Calculated properties

* CrPt4 [I4/m]: DFT (PBEsol) (remark: not the ground state) enthalpy of formation -0.14 eV per atom
* CaUO4 [R-3m]: HSE06 hybrid DFT (remark: doubtful: it includes the strain energy of another functional's geometry) enthalpy of formation -3.37 eV per atom [experimental value: formation enthalpy -2002 kJ/mol]